Simulation summary

KHg2 (space group Imma, #74), uniaxial [100] strain of +2.4% by PBE (remark: doubtful) -> atomic volume 35 Å^3/atom [experiment: unstrained KHg2 (Imma): volume = 30.55 Å³/atom (diffraction)]